Computed values

GW (G0W0 from PBEsol) gives AlGaO$_3$ (space group R3c, no. 161) a theoretical band gap of 6.53 eV. As measured, AlGaO3 (alloy, R-3c) has a band gap of 6.45 eV (film, XPS energy-loss onset).

r²SCAN predicts that In$_3$AlN$_4$ (space group Pm, no. 6) has a theoretical band gap of 0.74 eV.

PBEsol predicts that a sheet of InGaS2 has an average in-plane Young's modulus of the sheet of 67.34 N/m.

rev-vdW-DF2 predicts that InCrBr$_3$ (space group P2$_1$/c, no. 14) has a shortest Cr–X distance (X in the first shell) of 2.505 Å and a first-shell Cr bond distance (max.) of 2.567 Å.

PBEsol predicts that AgAsSe$_2$ (space group R$\bar{3}$m, no. 166) (pressure: 1.5 GPa) has a theoretical band gap of 0.00 eV. Experiment gives AgAsSe2 (rocksalt (B1), Fm-3m) at ambient pressure a band gap of 0.9 eV.

PBE gives Sr$_3$CdPtO$_6$ (space group R$\bar{3}$c, no. 167) (at the lattice parameters of Sr$_3$MgPtO$_6$) a m$_e$* of 0.40 m_0.

PBEsol predicts that NiPtAg$_2$Ru$_4$ (space group P4/mmm, no. 123) has a theoretical band gap of 0.00 eV.

PBE predicts that Zr$_3$P$_2$S$_3$ (space group P$\bar{6}$2m, no. 189) (uniaxial [0001] strain of -1.5%) has a density of states within about 0.2 eV of the Fermi energy of 0.187 states/eV per atom, a strain energy of 1.867 meV/atom and a stress along the uniaxial loading direction (positive for tension) of -1.933 GPa.

LDA gives TaRhCo$_2$ (space group P4/mmm, no. 123) a density of states within about 0.2 eV of the Fermi energy of 0.853 states/eV per atom and an avg. Fermi velocity v$_F$ of 3.171 10⁵ m/s.

PBE gives B2 AuZn a theoretical density of 13.45 g/cc, an average distance from each atom to its closest neighbor of 2.761 Å, a unit-cell edge length a of 3.188 Å and a ⟨d$_{NN}$⟩ (Au site, 8-fold coordination) of 2.761 Å. Experiment gives it a = 3.152 Å (CsCl type (B2)).

PBEsol predicts that Sr2FeNbO6 (space group P4/mmm) has a magnetization M of 0.32 Bohr magnetons per atom.

PBEsol gives CdMg$_3$S$_3$Te (space group P3m1, no. 156) a direction-averaged hole mass m$_h$ (harmonic mean) of 0.450 m_0.

SevenNet-0 (machine-learned potential) predicts that NaScF$_4$ (space group R$\bar{3}$m, no. 166) has a c$_{44}$ of 33.43 GPa, a ν$_{VRH}$ of 0.300, a v$_L$ (polycrystal) of 5.593 km/s, a polycrystalline shear wave velocity of 2.988 km/s and a Debye temperature derived from elastic moduli of 426.0 K.

PBEsol gives BaHg$_2$Si$_2$Se$_7$ (space group Pc, no. 7) (+2% (001) biaxial strain) a unit-cell edge length a of 7.248 Å, a b-axis lattice constant of 7.714 Å, a c-axis lattice parameter of 14.34 Å, a theoretical density of 5.393 g/cc, an average distance from each atom to its closest neighbor of 2.423 Å and a shortest Hg–X distance (X in the first shell) of 2.510 Å.

PBEsol gives Li$_2$SbNbO$_6$ (space group R$\bar{3}$, no. 148) (+1.5% uniaxial deformation along [0001], cell otherwise fixed) a lowest Γ-point phonon frequency excluding acoustic modes (imaginary reported as negative) of 137.3 cm⁻¹.

r2SCAN+D3(BJ) predicts that GeSSe (space group P3m1, no. 156) has a theoretical band gap of 0.00 eV.